Task: estimate the MACE-MPA-0 (machine-learned potential) result for Hf2TiC2N (No. 164).
Answer: volume 11.5 Å³ per atom

Task: estimate the PBE result for a sheet of WSSe (+1.5% biaxial strain in its plane) (remark: without LO-TO splitting).
Answer: highest zone-center phonon 404 cm⁻¹

Task: estimate the EAM (force field) result for CoNi3Cu8 (No. 221) ((110) in-plane biaxial strain of -2.4%).
Answer: energy relative to the unstrained cell -5.508 meV/atom and mean in-plane stress, positive in tension 0.826 GPa

Q: What does RPBE give for rutile-type ruthenium(IV) oxide?
A: The calculated band gap is 0.00 eV.
As measured, it has a band gap of 0 eV (a metal, no gap).